Calculated properties

HSE06 gives Br substituting for Cl in Hg3AsS4Cl in P63mc (1 in 4) a calculated widest gap near the Fermi level of 2.523 eV and a calculated gap between filled and empty levels of 2.523 eV. Measurements on Hg3AsS4Cl (P63mc) find an optical gap of 2.41 eV (taken as an indirect gap, at room temperature, from a Tauc plot of absorption, on a single crystal).

SevenNet-0 (machine-learned potential) gives a neutral molybdenum-on-nickel antisite (site 3 of 3) in MoNi₇ in No. 187 (supercell of 24 atoms, under molybdenum-rich conditions) a formation energy of -0.20 eV.